DFT results

[r²SCAN+D4] monoclinic S₈O (P2₁, no. 4): volume = 24.4 Å³ per atom [experimental value: S8O (Pca21): volume = 23.66 Å³/atom (diffraction)]
[DFT (PBEsol)] tetragonal RuReO₄ (I4₁md, no. 109): energy of formation = -1.32 eV per atom